First-principles data

According to r2SCAN+U, HT-LiCoO2 has a Raman scattering efficiency of the strongest peak above 50 cm⁻¹ of 381.0 10⁻⁹ per cm and steradian, a differential Raman cross-section per unit volume summed over all non-LO lines above 50 cm⁻¹ of 690.1 10⁻⁹ per cm and steradian, a fraction of the total integrated Raman intensity in the strongest peak of 55 % and a maximum phonon frequency ω_max at the Gamma point (no NAC) of 616 1/cm. In the lab, it shows a highest zone-centre phonon of 594 cm⁻¹ (powder, Raman mapping).